Calculated properties

| Crystal | Space group | Case | experimental value | Method | Calculated band gap [eV] |
|---|---|---|---|---|---|
| Fe5Co2Pt | R3m | +4.5% biaxial strain in the (0001) plane | - | HSE06 | 0.00 |
| iodide of Millon's base (Hg<sub>2</sub>NI) | - | - | - | DSH+SOC | 1.86 |
| tetragonal Cr1 V8 | I4/mmm | - | - | LDA | 0.00 |
| monoclinic C<sub>5</sub>H<sub>10</sub>N<sub>2</sub>O<sub>2</sub> | C2/c | - | - | HSE06+D3 | 6.79 |
| rhombohedral Po1 Se2 | R-3m | - | - | revM06 | 1.97 |
| B8 MgTe | - | uniaxially strained by +2% along [11-20], zero transverse strain | unstrained MgTe (F-43m): band gap 3.6 eV | LC-ωPBE | 5.75 |
| In4Al3Sb7 | R3m | +3% biaxial strain in the (0001) plane, other dimensions held | - | HSE06 | 0.51 |
| orthorhombic ordered Hf<sub>2</sub>TiSi<sub>0.5</sub>Ge<sub>1.5</sub> | Amm2 | uniaxial strain ε = -2.4% along [100] | - | SOGGA | 0.00 |
| rhombohedral Cr2 O8 Sr3 | R-3m | - | - | GGA-PBEsol | 0.00 |
| orthorhombic Co2 Cr1 | Cmcm | -1% (001) biaxial strain | - | HSE06 | 0.00 |
| LiBa4TaNb2O12 | I4/mmm | - | - | MS1 | 2.99 |
| MnCoPtAl | F-43m | -1% biaxial strain in the (110) plane | - | TPSS | 0.00 |